Calculated properties

According to GGA-PBEsol, Cd2Zn4STe2Se3 [Cm] (-1% biaxial strain in the (001) plane) has a mean atomic volume of 25.1 Å³ per atom.
At the TM level, MgInSnBi [P4mm] shows a mean atomic volume of 25.7 Å³ per atom.
At the r2SCAN+D3(BJ) level, Ta2Se [P4/nmm] (-3% biaxial strain in the (001) plane) shows a mean atomic volume of 18.1 Å³ per atom. In experiments on unstrained Ta2Se (P4/nmm), the volume is 18.67 Å³/atom (diffraction).
According to HSEsol, HfRh4In2Si [P4/mmm] (-2% biaxial strain in the (001) plane) has a mean atomic volume of 14.9 Å³ per atom.
At the PBE+U level, K2LiNiF6 [Fm-3m] shows a mean atomic volume of 13.1 Å³ per atom.
At the HSE12 level, Rb2LiAlH6 [Fm-3m] shows a mean atomic volume of 13.1 Å³ per atom.
According to optB88-vdW, C12O12Ru4S4 [I-43m] (at 1.5 GPa) has a mean atomic volume of 14.8 Å³ per atom.
According to GFN1-xTB (tight binding), ordered Ga0.8Al0.2P [I-4m2] (at 6 GPa) has a mean atomic volume of 20.7 Å³ per atom.
According to r2SCAN+rVV10, ordered Cd0.25Hg0.75Te [I-42m] (-1% biaxial strain in the (100) plane) has a mean atomic volume of 34.5 Å³ per atom.
According to GGA-PBEsol, Ga6AsSb5 [R3] has a mean atomic volume of 27.5 Å³ per atom.
At the SevenNet-l3i5 (machine-learned potential) level, AgIn5 [I4/mcm] (at 1 GPa) shows a mean atomic volume of 25.5 Å³ per atom.
At the GGA-PBEsol level, IrSn2 [Fm-3m] (+1.5% biaxial strain in the (110) plane) shows a mean atomic volume of 21.4 Å³ per atom. When unstrained IrSn2 (Fm-3m) is measured, the volume is 21.22 Å³/atom (diffraction).